DFT (PBEsol) predicts that the (110) face of Mn2Ta2O7 in #12 (10.5 Å thin film) (remark: not the ground state) has a surface formation energy of 0.57 J m-2.
r2SCAN meta-GGA predicts that a (110)-cut slab of RuPtNi2Al2 (about 8 Å thick, with silver in place of the outermost aluminum) has a magnetic moment per atom of 0.20 μB per atom.
mBEEF predicts that the (100) surface of TiPtPdAu in I-4m2 (5.9 Å film) has a N(E) within ~0.2 eV of EF of 0.793 states/eV per atom.
r2SCAN meta-GGA gives the neutral copper vacancy (V_Cu) (5-fold site) in Sr2MgCu3As4 in #115 (40-atom supercell) an average outward relaxation of the first-neighbor shell around the defect of -0.021 angstrom and a largest host-atom relaxation distance of 0.073 angstrom.
HSE12s predicts that Sb2SeTe2 in P21/m has a computed smallest direct gap of 0.568 eV. Measurements on Sb2SeTe2 (R-3m) find a band gap of 0.34 eV (296 K, optical transmission).
MACE-MPA-0 (machine-learned potential) predicts that the (010) face of Hf4CN in #65 (11.3 Å thin film) has a surface formation energy of 1.96 J m-2.
HSE12 gives the (111) face of Rb2ReI6 in #225 (19.4 Å thin film) (remark: not the ground state) a VBM depth below vacuum of 6.30 eV.
r²SCAN+D3(BJ) gives an isolated sheet of TiMoSe4 in #8 (2-layer stack) a N(E) within ~0.2 eV of EF of 0.527 states/eV per atom.
DFT (PBEsol) predicts that TiNb4C4 in #87 has a N(E) within ~0.4 eV of EF of 0.434 states/eV per atom.
rVV10 gives the neutral tellurium vacancy (V_Te) (site 2 of 4) in NbW3Se4Te4 in #6 (24-atom supercell) a N(E) within ~0.4 eV of EF of 0.484 states/eV per atom.
r2SCAN meta-GGA gives MnMoPtNi in #47 (remark: doubtful) a magnetic moment per atom of 0.26 μB per atom.
DFT-LDA gives a carbon atom occupying a zinc lattice site (C_Zn) in zinc telluride in #181 (1/12 substitution) a computed widest DOS gap near the Fermi level EF of 0.526 eV and a computed HOMO-LUMO gap of 0.526 eV. When undoped ZnTe (F-43m) is measured, the band gap is 2.3 eV (300 K).
r2SCAN meta-GGA predicts that a bismuth atom occupying a tin lattice site (Bi_Sn) in MgTl2SnS4 in #121 (1/4 substitution) has a total spin moment per cell of 1 Bohr magnetons and a maximum spin magnetic moment on a single atom of 0.176 Bohr magnetons.
vdW-DF-cx predicts that the (001) surface of Rb2CrCl4 in I4/mmm (7.9 Å film) has a vacuum work function of 2.64 eV.
HSE06 hybrid DFT predicts that a zinc atom occupying a nickel lattice site (Zn_Ni) in shandite (Ni3Pb2S2) (1/12 substitution) (remark: doubtful: it includes the strain energy of another functional's geometry) has a ΔE_sub of 0.82 eV.
MS1 predicts that MnPdO4 in P21/c has a maximum spin magnetic moment on a single atom of 2.627 Bohr magnetons.
r2SCAN meta-GGA predicts that an yttrium atom occupying a lead lattice site (Y_Pb) in B1 lead sulfide (1/16 substitution) (remark: doubtful) has a ΔE_sub of -3.36 eV.
HSE06 hybrid DFT predicts that the neutral aluminum vacancy (V_Al) (14-fold site) in Mn2Al5 in #166 (28-atom supercell) has a N(E) within ~0.4 eV of EF of 0.388 states/eV per atom.
r2SCAN meta-GGA predicts that Sc2V3O8 in #12 has a formation energy from the elements of -3.15 eV/atom.
r2SCAN meta-GGA gives Ac2Cd2AsPO2 in #74 an average distance from As to its 4 nearest neighbors of 2.767 angstrom.
rVV10 gives SrBiSe2F in P4/nmm a computed smallest direct gap of 0.674 eV.
MEAM (force field) gives MnCo4Ni8 in #12 a bulk modulus B0 of 191 GPa.
r²SCAN+D3(BJ) gives a neutral zinc-on-hafnium antisite (Zn_Hf) in MgZnHfO4 in #74 (28-atom supercell) a total spin moment per cell of 2 Bohr magnetons and a maximum spin magnetic moment on a single atom of 0.273 Bohr magnetons.
r2SCAN meta-GGA gives F substituting for N (site 1 of 2) in Ti4CN3 in Cmmm (16.7% F) a N(E) within ~0.4 eV of EF of 0.333 states/eV per atom.
r²SCAN+rVV10 gives a tin atom occupying a gallium lattice site (Sn_Ga) (site 4 of 4) in In2Ga4P5Sb in #8 (1/12 substitution) a ΔE_sub of 1.68 eV.
r2SCAN meta-GGA gives a neutral La-on-In antisite in LaPd9In2 in P4/mmm (24-atom cell, from the pure elements) a formation energy E_f of -1.55 eV.
HISS predicts that a sheet of SnSSe in C2/c (2 layers) (remark: doubtful) has an electron effective mass m* of 0.33 m_0.
DFT (PBEsol) predicts that a copper atom occupying a rhodium lattice site (Cu_Rh) in YRh4Ge2 in #136 (1/16 substitution) has a ΔE_sub of 0.51 eV.
PET-OMAD-S (machine-learned potential) predicts that LaPtAlSi2 in #107 has a lowest zone-centre optic mode frequency (negative when imaginary) of 61.43 1/cm.
BEEF-vdW predicts that ZrTa5Ir2 in #115 has a volume per atom of 17.7 Å³/atom.
r²SCAN+rVV10 predicts that a neutral W vacancy (site 2 of 2) in CuInW2O8 in P2 (24-atom cell) has a total spin moment per cell of 4 Bohr magnetons and a maximum spin magnetic moment on a single atom of 0.968 Bohr magnetons.
r2SCAN meta-GGA predicts that a (010) film of Ni2GaP (about 8 Å thick (on the ordered crystal's own axes)) has a N(E) within ~0.2 eV of EF of 0.535 states/eV per atom.